DFT results

1. MnP-type tungsten phosphide (space group Pnma), -2% uniaxial deformation along [100]: DFT-PBEsol electron-phonon coupling constant λ 0.462, electrons' mean free path at 300 K 4.532 nm [experimental value: unstrained WP (Pnma): electron–phonon coupling constant 0.453 (single crystal, by McMillan's formula, McMillan formula)]